DFT (r2SCAN) predicts that Hf6Ga2C [P4/mmm] has a volume of 18 Å³ per atom.

DFT (r2SCAN) predicts that F1 N1 Si1 Sn1 Sr6 [F-43m] (remark: doubtful: the gap is so narrow that the bands may be inverted) has a hole mass (harmonic mean over directions) of 0.068 m_e.

rVV10 gives C2N2S3 [Pnma] a formation energy of 0.3 eV per atom.

DFT-LDA predicts that Mn6 S3 Se1 Te2 [Cm] has a density of states within about 0.4 eV of the Fermi level of 0.781 states/eV per atom, a spin polarisation near the Fermi level of -53.58 % and a largest spin moment on one atom of 4.466 μB.

rVV10 predicts that O1 S2 Y2 [P4/nmm] has an elastic constant C44 of 0.33 GPa and a Poisson's ratio (Hill average) of 0.400.

DD-r2SCANH gives C1 Cu1 N1 O1 [Cm] a calculated band gap of 5.0 eV.

DFT (r2SCAN) predicts that Fe2 Si2 U1 [I4/mmm] ((001) biaxial strain, ε = +2.25%) (remark: doubtful) has a density of states within about 0.2 eV of the Fermi level of 0.615 states/eV per atom, a spin polarisation near the Fermi level of -35.91 %, a largest spin moment on one atom of 2.489 μB, an energy relative to the unstrained cell of 12.29 meV/atom and a mean in-plane stress, positive in tension of 4.449 GPa.

DFT-LDA predicts that Al3 Ga2 N4 P1 [I-4m2] (remark: doubtful: the gap is so narrow that the bands may be crossed or inverted) has a calculated smallest direct gap of 0.587 eV.

HSE12 gives antifluorite K2ReCl6 [Fm-3m] (remark: not the ground state) a net magnetic moment of 0.3 μB per atom.

HSE06+D3 predicts that C8H8N2S2 [C2/c] (at 3 GPa) has a calculated band gap of 1.8 eV.

DFT (r2SCAN) predicts that cesium manganese trichloride [Pm-3m] has a largest spin moment on one atom of 4.352 μB.

DD-RSH-CAM predicts that silicon dioxide [Cc] (shear strain of +1.5% between the [010] and [001] directions) has a calculated smallest direct gap of 10.88 eV. As measured, unstrained SiO2 (P42/mnm) has an optical gap of 8.75 eV (single crystal, 290 K, optical absorption threshold).